CoAg2Cu (space group P4/mmm), in the unit cell of CoPt2Cu; DFT (r2SCAN); net magnetic moment 0.46 μB per atom
Ni3AuIn2 (space group P6/mmm); PBEsol+DMFT; largest lasting moment of a d shell in the paramagnet 0.133 μB; largest instantaneous moment of a d shell 0.997 μB; mass enhancement of the quasiparticles 1.462
Ti3CrC4 (space group Cmmm); DFT-PBEsol; volume 9.5 Å³ per atom
Co2PtCu (space group P4mm); PBEsol+DMFT; largest lasting moment of a d shell in the paramagnet 1.206 μB; largest instantaneous moment of a d shell 1.738 μB; mass enhancement of the quasiparticles 2.855
PtCoSi4 (space group R-3m); DFT (r2SCAN); density of states within about 0.4 eV of the Fermi level 0.206 states/eV per atom
ZrPtAl (space group P-62m), uniaxial strain ε = -1% along [1-100]; HSE12s+SOC; calculated band gap 0.00 eV
Ag3VSe4 (space group P-42m); PBEsol+DMFT; largest lasting moment of a d shell in the paramagnet 0.097 μB; largest instantaneous moment of a d shell 1.787 μB
La6Sb3PSe2 (space group C2/m); DFT (r2SCAN); elastic Debye temperature 255.9 K
CoPd3 (space group P4/nmm); DFT-PBEsol (remark: doubtful); largest spin moment on one atom 1.833 μB [experiment: CoPd3 (alloy, Fm-3m): ordered moment = 2 μB (for Co, neutron diffuse scattering)]
SrO (space group P63/mmc); TASK; median energy of the optical transitions 10.67 eV
D022 Pd3In, strained +1.2% in shear between [100] and [001]; DFT (r2SCAN); reflectance at 589 nm 62.71 %; refractive index at 589 nm 2.405; extinction coefficient at 589 nm 3.768; refractive index at 193 nm 1.343; extinction coefficient at 193 nm 1.415
Ta2NbMo3 (space group I4/mmm), -1.5% biaxial strain in the (001) plane; DFT-PBEsol; density of states within about 0.4 eV of the Fermi level 0.687 states/eV per atom; energy relative to the unstrained cell 11.10 meV/atom; mean in-plane stress, positive in tension -7.144 GPa
YbBiO2 (space group R-3m); MACE-MPA-0 (machine-learned potential) (remark: without LO-TO splitting); highest zone-center phonon frequency 557 cm⁻¹
ScGaTa2O8 (space group Cm); hybrid DFT (HSE06); formation energy -2.95 eV per atom
Pd3Pt2Ni3 (space group R3m); EAM (force field); shear modulus (Hill average) 56.91 GPa; Young's modulus (Hill average) 155.3 GPa; elastic constant C11 291.7 GPa; elastic constant C12 158.8 GPa; elastic constant C13 135.2 GPa; elastic constant C33 280.8 GPa
C6F8O4 (space group P-1), at 1.5 GPa; HSE06+D3(BJ); volume 11.3 Å³ per atom
ZrIr6Al (space group P4/mmm), uniaxial strain ε = +1% along [001]; DFT (r2SCAN); density of states within about 0.2 eV of the Fermi level 0.822 states/eV per atom; energy relative to the unstrained cell 1.036 meV/atom; uniaxial stress, positive in tension 2.107 GPa
Hf2W2C3 (space group C2/m); DFT (r2SCAN); mean distance from the W site to its 4 nearest neighbours 2.129 Å
TaPtSi (space group Pnma); MACE-MPA-0 (machine-learned potential); volume 15.1 Å³ per atom
LuCoGaO4 (space group Cm), at 12 GPa; vdW-DF-cx; largest spin moment on one atom 2.335 μB
PdSe2 (space group Pnnm), in the unit cell of NiSe2; r2SCAN+SOC; density of states within about 0.2 eV of the Fermi level 0.519 states/eV per atom
α-quartz GeO2, uniaxial strain ε = -2% along [0001]; hybrid DFT (HSE06); volume 13.9 Å³ per atom [experiment: unstrained GeO2 (P3121): volume = 13.54 Å³/atom (298 K, diffraction)]
Ge3Si2C (space group P3m1), uniaxial strain ε = +3% along [0001]; rSCAN; density of states within about 0.4 eV of the Fermi level 0.134 states/eV per atom
TiAu3 (space group Pm-3m); BLYP; calculated band gap 0.00 eV